{"compound": "Cs2MgI4", "space_group": "Fd-3m", "method": "HSE06 hybrid DFT", "calculated bandgap [eV]": 4.15}
{"compound": "Li2MnO2", "space_group": "P-3m1", "method": "HSE06 hybrid DFT", "calculated bandgap [eV]": 4.38}
{"compound": "MnC3S", "space_group": "C2/m, #12", "method": "r2SCAN meta-GGA", "calculated bandgap [eV]": 0.00}
{"compound": "AuBiLa4O4", "space_group": "Cmmm, #65", "method": "GGA-PBE", "calculated bandgap [eV]": 0.82}
{"compound": "NiZnO2", "space_group": "P4/mmm, #123", "method": "HSE06 hybrid DFT", "calculated bandgap [eV]": 3.23}
{"compound": "PtIrMn", "space_group": "I4mm, #107", "method": "r2SCAN meta-GGA", "calculated bandgap [eV]": 0.00}
{"compound": "SnLi2TeI2", "space_group": "I4/mmm, #139", "method": "HSE06 hybrid DFT", "calculated bandgap [eV]": 0.52}
{"compound": "KOs2In9", "space_group": "P6/mmm", "method": "r2SCAN meta-GGA", "calculated bandgap [eV]": 0.00}
{"compound": "V2ThCoO8", "space_group": "I-4m2, #119", "method": "r²SCAN+U", "calculated bandgap [eV]": 3.33}
{"compound": "cubic Rb2Te", "method": "an optimally tuned hybrid with spin-orbit coupling", "calculated bandgap [eV]": 3.81, "lab value": "Rb2Te (phase not stated): band gap 3.3 eV"}
{"compound": "Nb2Rb2P2S11", "space_group": "P21/m, #11", "method": "DD-r²SCANH with spin-orbit coupling", "calculated bandgap [eV]": 2.78}
{"compound": "LiSbB2O6", "space_group": "Pc, #7", "method": "r2SCAN meta-GGA", "calculated bandgap [eV]": 4.43}
{"compound": "antiperovskite Sr3SbN", "space_group": "Pm-3m", "method": "HSE06 hybrid DFT", "calculated bandgap [eV]": 0.95, "lab value": "band gap 1.15 eV (powder, diffuse reflectance)"}
{"compound": "Ta2O4TeI", "space_group": "Pm, #6", "method": "HSE06 hybrid DFT", "calculated bandgap [eV]": 0.82}
{"compound": "MoTaBa2O6", "space_group": "P-6m2, #187", "method": "HSE06 hybrid DFT", "calculated bandgap [eV]": 2.06}
{"compound": "SrBa2TeO6", "space_group": "R-3, #148", "method": "HSEsol", "calculated bandgap [eV]": 5.56}
{"compound": "Cu3SiBS5", "space_group": "P1, #1", "method": "HSE06 hybrid DFT", "calculated bandgap [eV]": 2.62}
{"compound": "RuCrP4", "space_group": "P2/m, #10", "method": "r²SCAN+rVV10", "calculated bandgap [eV]": 0.37}
{"compound": "perovskite CaCsF3", "method": "r²SCAN0", "calculated bandgap [eV]": 10.57}
{"compound": "ZnPtBa", "space_group": "P63/mmc, #194", "method": "r2SCAN meta-GGA", "calculated bandgap [eV]": 0.00}
{"compound": "Er2K3Sb3", "space_group": "Cmcm, #63", "method": "HSE06 hybrid DFT", "remark": "4f levels left out", "calculated bandgap [eV]": 1.15}
{"compound": "BiLaRa2O6", "space_group": "Fm-3m, #225", "method": "HSE06 hybrid DFT", "calculated bandgap [eV]": 3.67}
{"compound": "ZrKCs2OF5", "space_group": "I4mm, #107", "method": "HSE06 hybrid DFT", "calculated bandgap [eV]": 6.70}
{"compound": "ordered Cs0.25Rb0.75Cl", "space_group": "R-3m, #166", "method": "r²SCAN+rVV10", "calculated bandgap [eV]": 5.49}
{"compound": "claudetite (As2O3)", "space_group": "P21/c, #14", "method": "DD-r²SCANH with spin-orbit coupling", "calculated bandgap [eV]": 6.13, "lab value": "band gap 4.0 eV (monoclinic)"}
{"compound": "Fe2SrO4", "space_group": "Pmna, #53", "method": "r²SCAN+U", "calculated bandgap [eV]": 2.94}
{"compound": "Ce3TlN", "space_group": "Pm-3m", "method": "r2SCAN meta-GGA", "calculated bandgap [eV]": 0.00}
{"compound": "GaNiMg", "space_group": "P63/mmc, #194", "system": "no spin", "method": "r2SCAN meta-GGA", "calculated bandgap [eV]": 0.00}
{"compound": "NiMg3As2", "space_group": "P-3m1, #164", "method": "r2SCAN meta-GGA", "calculated bandgap [eV]": 0.00}
{"compound": "BaSrB2O5", "space_group": "P-1", "method": "HSE06 hybrid DFT", "calculated bandgap [eV]": 5.77}
{"compound": "TiLi2O3", "space_group": "Imm2, #44", "method": "r2SCAN meta-GGA", "calculated bandgap [eV]": 3.04}
{"compound": "Sn2InI4Cl", "space_group": "Fmm2, #42", "method": "an optimally tuned hybrid with spin-orbit coupling", "calculated bandgap [eV]": 2.14}